Q: What does PBEsol give for intermetallic MgZrIrCo in F-43m ((110) biaxial strain, ε = +1.5%) (remark: without LO-TO splitting)?
A: The highest optical phonon frequency at Γ is 318 1/cm.

Q: What does AM05 give for the indium gallium vanadium oxide InGaV₂O₈ in C2/m (remark: doubtful: it includes the strain energy of another functional's geometry)?
A: The ΔEf is -2.19 eV atom⁻¹.

Experimentally, unstrained PdP2O6 (Pmna) has a volume of 13.41 Å³/atom (diffraction).
Q: What does HSE06 give for PdP₂O₆ in Pmna (+1.5% [100] uniaxial strain)?
A: The V/N is 14.2 Å3/atom.

Task: estimate the HSE12s result for TaW2MoN4 in Amm2.
Answer: density of electronic states g(E) within roughly 0.2 eV on either side of the Fermi level 0.304 states/eV per atom

Task: estimate the PET-OMAD-S (machine-learned potential) result for RhB in P63/mmc.
Answer: elastic tensor component C44 141.6 GPa, polycrystalline Poisson's ratio ν (Hill average) 0.312, vL (polycrystal) 6.910 km/s, transverse elastic wave velocity in the polycrystal 3.609 km/s and Debye temperature from elastic constants 559.7 K

Q: What does WC give for alpha-IrV (under uniaxial strain of +2.4% in the [010] direction, other dimensions fixed)?
A: The density of electronic states g(E) within roughly 0.2 eV on either side of the Fermi level is 0.704 states/eV per atom and the Fermi velocity averaged over the Fermi surface is 2.595 10⁵ m/s.

Q: What does PET-OMat-S (machine-learned potential) give for Ta4Ge3Sn in Pm?
A: The lowest zone-center optical phonon frequency (negative if imaginary) is -80.37 1/cm.

Task: estimate the BLYP result for Pb₂SiGe₂ in Cm (same cell size and shape as Sn₂SiGe₂).
Answer: density of electronic states g(E) within roughly 0.2 eV on either side of the Fermi level 0.135 states/eV per atom

Task: estimate the r2SCAN result for strontium disulfide (SrS₂) in I4/mcm (at 1.5 gigapascals).
Answer: V/N 23.4 Å3/atom

Task: estimate the rVV10 result for mercury(II) fluoride (HgF₂) in Pnma (+2% [100] uniaxial strain).
Answer: theoretical direct gap Eg,dir 0.675 eV

Task: estimate the SevenNet-l3i5 (machine-learned potential) result for intermetallic Ti₂Ag in I4/mmm (under uniaxial strain of -1.5% in the [001] direction, other dimensions fixed).
Answer: lowest zone-center optical phonon frequency (negative if imaginary) 110.8 1/cm

Task: estimate the PET-MAD-S 1.6 (machine-learned potential) result for ZnCaGeSe₄ in I-4.
Answer: elastic tensor component C11 45.34 GPa, elastic tensor component C12 8.71 GPa, elastic tensor component C13 19.46 GPa, elastic tensor component C33 23.86 GPa and elastic tensor component C44 13.80 GPa

Q: What does HSE06 give for Au3Zn in Pm-3m?
A: The density of electronic states g(E) within roughly 0.2 eV on either side of the Fermi level is 0.252 states/eV per atom, the G_VRH is 24.22 GPa, the Hill Young's modulus EH is 68.64 GPa, the elastic tensor component C11 is 155.5 GPa, the elastic tensor component C12 is 128.8 GPa and the elastic tensor component C44 is 36.11 GPa.

Task: estimate the r2SCAN result for the gallium aluminum antimonide Ga₃AlSb₄ in Amm2 (under uniaxial strain of +2.4% in the [001] direction, other dimensions fixed).
Answer: lowest zone-center optical phonon frequency (negative if imaginary) 46.36 1/cm

Q: What does r2SCAN give for PdGe2 in Pnnm?
A: The ΔEf is -0.18 eV atom⁻¹.

Q: What does r2SCAN give for Cu3Au-type Ir₃Nb?
A: The density of electronic states g(E) within roughly 0.2 eV on either side of the Fermi level is 0.344 states/eV per atom, the Fermi velocity averaged over the Fermi surface is 6.540 10⁵ m/s, the ħω_p (directional average) is 5.532 eV and the direction-averaged ρλ is 12.77 10⁻¹⁶ Ω m².

Task: estimate the r2SCAN result for Mn2CoSn in F-43m (+2.4% uniaxial strain along [111], other dimensions held) (remark: without LO-TO splitting).
Answer: highest optical phonon frequency at Γ 239 1/cm

Q: What does PBEsol give for intermetallic MgMoRh₂ in P4/mmm?
A: The density of electronic states g(E) within roughly 0.2 eV on either side of the Fermi level is 0.697 states/eV per atom, the G_VRH is 98.95 GPa, the Hill Young's modulus EH is 250.6 GPa, the elastic tensor component C11 is 357.8 GPa, the elastic tensor component C12 is 84.43 GPa and the elastic tensor component C13 is 131.3 GPa.

Q: What does PET-MAD-S 1.6 (machine-learned potential) give for the vanadium ruthenium nitride V₃RuN in Pm-3m?
A: The ΔEf is -0.67 eV atom⁻¹.

Task: estimate the r²SCAN+rVV10 result for PbCd3Te4 in Cm.
Answer: directionally averaged hole effective mass (harmonic mean) 0.543 mₑ

Task: estimate the PET-OMat-S (machine-learned potential) result for intermetallic IrAl in P4/mmm.
Answer: V/N 13.7 Å3/atom

Task: estimate the HSE06 result for the scandium indium aluminum nitride Sc₃InAlN₅ in Imm2.
Answer: theoretical direct gap Eg,dir 2.293 eV

Q: What does HISS give for MgSr2Zn in Fm-3m (on the lattice of MgLa2Zn)?
A: The theoretical energy gap is 0.00 eV.

Task: estimate the r2SCAN result for intermetallic ZrTaRu in I4mm.
Answer: V/N 17.7 Å3/atom

Task: estimate the HSE06 result for L12 titanium trialuminide in Pm-3m (+0.5% [110] uniaxial strain).
Answer: V/N 15.5 Å3/atom

Q: What does HSE06 give for HfSnGe2O8 in Cmm2?
A: The theoretical energy gap is 3.74 eV.

Task: estimate the r2SCAN result for PbK₂GeBr₆ in R3.
Answer: V/N 36.3 Å3/atom

In experiments on unstrained InN (P63mc), the band gap is 0.7 eV (approximate).
Q: What does PBE0 give for w-indium(III) nitride ((10-10)-plane biaxial strain: -4.5%, cell clamped out of plane)?
A: The theoretical direct gap Eg,dir is 1.589 eV.

Q: What does PBEsol+SOC give for the sodium molybdenum thallium fluoride NaMoTl₂F₆ in Fm-3m ((111) biaxial strain, ε = +2%)?
A: The highest spin moment of any atom is 2.493 μ_B and the maximum absolute m_orb over all atomic sites is 0.075 μ_B.

Task: estimate the WC result for calcium peroxide (CaO₂) in C2/c (+1% [010] uniaxial strain).
Answer: V/N 12.2 Å3/atom

Task: estimate the PBEsol result for SbAlB₂P₄ in Pm.
Answer: density of electronic states g(E) within roughly 0.2 eV on either side of the Fermi level 0.176 states/eV per atom

Q: What does PBEsol give for A15 IrV₃ in Pm-3n (+1.5% [001] uniaxial strain) (remark: without LO-TO splitting)?
A: The highest optical phonon frequency at Γ is 334 1/cm.